Calculated properties

[HSE (33% exchange) defect energies with mass action] solid solution of 10 mol% CdTe in ZnTe, P-doped at a level of 10^17.9 cm⁻³, grown under hydrogen (10^−1 bar, 950 °C, anion share 0.48) and thermally annealed at 400 °C: log10 of the holes per cm³ = 17.78, log10 of the compensating charge per cm³ = 13.27, supersaturation = -0.601 eV
[r2SCAN+rVV10] Lu3NaC (P-3m1): largest atomic moment = 0.32 μB, magnetisation = 0.00 T, size of the spin polarisation at Fermi level = 0.0 %, lead of parallel spins over the best other order = -1 meV per magnetic atom
[r2SCAN+rVV10] pyrite FeS2 (Pa-3): magnetic moment = 0.0 μB per atom
[r2SCAN] 4H polytype of SiC containing 10^19.3 Al dopant atoms/cm³ after 2050 °C growth in a 10^−1 bar hydrogen ambient with anion share 1 followed by annealing at 2050 °C (remark: hydrogen from H2 or its compound with the anion, whichever gives it the lower chemical potential): log10 of the holes per cm³ = 18.54, acceptor level = 0.160 eV, supersaturation = -1.11 eV
[r2SCAN+rVV10] marcasite-type osmium diantimonide: calculated band gap = 0.5 eV; vs experiment: band gap = 0.21 eV (powder, 298 K, diffuse reflectance)
[embedded-cluster CASCI(3,5) on r2SCAN orbitals] Mo³⁺-activated Cs2KInCl6 under 4 GPa: ²E level = 1.250 eV, ⁴T2 absorption = 2.856 eV, Stokes shift of ⁴T2 = 0.503 eV, emission energy = 1.250 eV
[HSE (32% exact exchange)] Se-doped Al38Ga6In4N48 under −1% strain: energy over the unstrained binaries = 66 meV per cation
[r2SCAN] Bi3Pd2Ni2Sb (P-6m2): volume = 20 Å³ per atom